Sr6Ru2ZnO12 in C2/m, at 3 GPa
functional: DFT (PBE)
a: 16.50 Å
b lattice parameter: 5.497 Å
unit-cell parameter c: 6.924 Å
density ρ: 5.677 g/cm^3
nearest-neighbor distance averaged over all atoms: 2.104 Å
distance from ruthenium to the closest atom in its first coordination shell: 1.891 Å

chalcopyrite lithium indium telluride in I-42d
functional: DFT (PBE)
a: 6.525 Å
unit-cell parameter c: 12.80 Å
density ρ: 4.593 g/cm^3
nearest-neighbor distance averaged over all atoms: 2.793 Å
experiment: a = 6.419, c = 12.486 Å (tetragonal), density 4.87 g/cm³ (tetragonal)

tetragonal cesium superoxide in I4/mmm
functional: DFT (PBE)
a: 4.463 Å
unit-cell parameter c: 7.350 Å
density ρ: 3.740 g/cm^3
nearest-neighbor distance averaged over all atoms: 1.901 Å
distance from cesium to the closest atom in its first coordination shell: 2.999 Å
distance from cesium to the furthest atom in its first coordination sphere: 3.228 Å
experiment: a = 6.29 Å (CaC2 type, larger face-centred tetragonal cell), density 3.77 g/cm³ (tetragonal, 298 K)

Sc4IrPtGa2 in R-3m, +1.6% (0001) biaxial strain
functional: DFT (PBEsol)
a: 4.695 Å
unit-cell parameter c: 22.38 Å
density ρ: 8.239 g/cm^3
nearest-neighbor distance averaged over all atoms: 2.781 Å
distance from scandium to the closest atom in its first coordination shell: 2.761 Å
distance from scandium to the furthest atom in its first coordination sphere: 2.878 Å

FeScO3 in R32, P = 4 GPa
functional: DFT (PBEsol)
a: 5.095 Å
unit-cell parameter c: 13.93 Å
density ρ: 4.734 g/cm^3
nearest-neighbor distance averaged over all atoms: 1.964 Å
⟨d⟩ from the Sc site to its 6 NNs: 2.096 Å

BaCaHf2O6 in P4/mmm, P = 10 GPa
functional: r2SCAN meta-GGA
a: 4.048 Å
unit-cell parameter c: 8.090 Å
density ρ: 7.897 g/cm^3
nearest-neighbor distance averaged over all atoms: 2.177 Å
⟨d⟩ from the Hf site to its 6 NNs: 2.024 Å

CdGa2SnO6 in P-3m1, -2% (0001) biaxial strain
functional: PBE+D3(BJ)
a: 3.187 Å
unit-cell parameter c: 14.14 Å
density ρ: 6.227 g/cm^3
nearest-neighbor distance averaged over all atoms: 1.963 Å
distance from cadmium to the closest atom in its first coordination shell: 2.275 Å
distance from cadmium to the furthest atom in its first coordination sphere: 2.275 Å

Pt3NiTe4 in R3m, -3.6% [11-20] uniaxial strain
functional: rev-vdW-DF2
a: 3.965 Å
unit-cell parameter c: 40.23 Å
density ρ: 10.81 g/cm^3
nearest-neighbor distance averaged over all atoms: 2.583 Å
distance from nickel to the closest atom in its first coordination shell: 2.497 Å
distance from nickel to the furthest atom in its first coordination sphere: 2.601 Å

TiZrO4 in R-3m, P = 10 GPa
functional: r2SCAN meta-GGA
a: 3.491 Å
unit-cell parameter c: 33.37 Å
density ρ: 5.747 g/cm^3
nearest-neighbor distance averaged over all atoms: 2.058 Å
distance from oxygen to the closest atom in its first coordination shell: 1.952 Å
distance from oxygen to the furthest atom in its first coordination sphere: 2.521 Å
experiment: TiZrO4 (orthorhombic, Pbcn) at ambient pressure: density 5.15 g/cm³ (theoretical density from unit cell)

monoclinic lanthanum tantalate in P21/c, +0.75% [100] uniaxial strain
functional: DFT (PBEsol)
a: 7.685 Å
b lattice parameter: 5.521 Å
unit-cell parameter c: 7.780 Å
density ρ: 7.872 g/cm^3
nearest-neighbor distance averaged over all atoms: 2.032 Å
distance from oxygen to the closest atom in its first coordination shell: 1.927 Å
experiment: LaTaO4 (monoclinic P21/c): a = 7.701, b = 5.561 Å (ceramic, powder XRD, on the paper's own axes)

Sr2ZrSnO6 in Amm2, at 2 GPa
functional: DFT (PBEsol)
a: 8.122 Å
b lattice parameter: 5.790 Å
unit-cell parameter c: 5.790 Å
density ρ: 5.869 g/cm^3
nearest-neighbor distance averaged over all atoms: 2.195 Å
⟨d⟩ from the Sn site to its 6 NNs: 2.034 Å

TiTaSiGe in Pmmm, +2% biaxial strain in the (001) plane
functional: DFT (PBE)
a: 3.684 Å
b lattice parameter: 4.758 Å
unit-cell parameter c: 7.433 Å
density ρ: 8.401 g/cm^3
nearest-neighbor distance averaged over all atoms: 2.602 Å
distance from titanium to the closest atom in its first coordination shell: 2.585 Å

tetragonal Ru2Sn3
functional: DFT (PBEsol)
a: 6.161 Å
unit-cell parameter c: 9.896 Å
density ρ: 9.872 g/cm^3
nearest-neighbor distance averaged over all atoms: 2.580 Å
experiment: a = 6.178 Å (tetragonal Ru2Sn3 type, 298 K)

α-quartz SiO2 in P3121
functional: DFT (PBE)
a: 5.017 Å
unit-cell parameter c: 5.506 Å
density ρ: 2.493 g/cm^3
nearest-neighbor distance averaged over all atoms: 1.624 Å
distance from oxygen to the closest atom in its first coordination shell: 1.624 Å
distance from oxygen to the furthest atom in its first coordination sphere: 1.626 Å
experiment: a = 4.913, c = 5.405 Å (quartz, 298 K), density 2.65 g/cm³ (α-quartz (low quartz))

Zr4Fe6AlSb in P-3m1, FM
functional: DFT (PBEsol)
a: 5.026 Å
unit-cell parameter c: 8.203 Å
density ρ: 7.855 g/cm^3
nearest-neighbor distance averaged over all atoms: 2.582 Å

Mo3Ru5 in Pmm2, -3% (001) biaxial strain
functional: r2SCAN meta-GGA
a: 2.682 Å
b lattice parameter: 8.492 Å
unit-cell parameter c: 4.870 Å
density ρ: 11.88 g/cm^3
nearest-neighbor distance averaged over all atoms: 2.632 Å
distance from molybdenum to the closest atom in its first coordination shell: 2.631 Å